crystal  space group  system  functional  remark  result  lab value
TlHg2TcCl8  P-1  -  r2SCAN+rVV10 shifted to the HSE06 gap  -  direct absorption at 589 nm 24 per μm  -
Ag₂HgSiTe₃Se  Cm, no. 8  -  r2SCAN+rVV10  -  rms displacement along one axis at 298 K (Ag) 0.204 Å; rms displacement along one axis at 298 K (Hg) 0.193 Å; rms displacement along one axis at 298 K (Si) 0.120 Å; rms displacement along one axis at 298 K (Te) 0.146 Å; rms displacement along one axis at 298 K (Se) 0.140 Å  -
sodium magnesium rhodium oxide (Na₃Mg₂RhO₆)  C2/m, no. 12  -  r2SCAN with spin–orbit coupling  -  magnetic anisotropy constant 1.35 MJ/m³; magnetic anisotropy energy 1.1 meV per magnetic atom  -
Na3WO4Cl  P4/nmm  at 300 K  DFT (r2SCAN)  -  median speed (heat carriers) 1.8 km/s  -
PbPo(110) with a SrAl₄O₇(001) overlayer  -  -  r2SCAN+rVV10  -  work of separation 0.69 J/m²; interface dipole -0.18 eV  -
LiPd(0001) with a NbP(001) overlayer  -  -  r2SCAN+rVV10  the work of separation and contact potential missed their lab checks  work of separation 2.72 J/m²; shortest distance across 2.33 Å; contact potential -0.64 eV  -
UH₂Br  R3̄m, no. 166  -  r2SCAN+rVV10 shifted to the HSE06 gap  -  refractive index at 589 nm 2.10  -
strontium platinum germanide (SrPtGe₂)  R3̄m, no. 166  -  DFT (r2SCAN)  -  field gradient Vzz (Pt) 16.8 ×10²¹ V/m²; field gradient's asymmetry (Pt) 0.00  -
Fe₃Pt/ZnO(0001) stack  -  -  DFT (r2SCAN)  -  interface energy 1.66 J/m²  -
copper niobium sulfide (CuNbS₃)  Pnma, no. 62  conduction electrons  r2SCAN with spin–orbit coupling  The undoped crystal's own electrons and holes change the coefficient by 10 μV/K or more up to 10¹⁹ per cm³ at 600 K and up to 10²⁰ at 900 K, and the second set's often at heavier doping and lower temperature too. Those values, of which some even have their sign reversed, hang on the gap, and on giving electrons and holes the same relaxation time. r2SCAN usually makes a gap too narrow  Seebeck coefficient at 600 K (doping 1e+18 per cm³) -1 μV/K  -
AlVTe2O8  P21/c  on the r2SCAN+rVV10 structure  G₀W₀@r2SCAN  -  theoretical band gap 4.5 eV  band gap = 2.9 eV (UV-vis diffuse reflectance)
Sr₂Bi₂O₂Se₃  C2/m, no. 12  O antisite on the Se site (O_Se), Wyckoff position 4i (0.37, 0, 0.29), at the chemical potential limit that most favours the defect  r2SCAN with HSE06 band edges  further charges may be stable  formation energy with Fermi level at valence band top (charge 0) 0.69 eV  -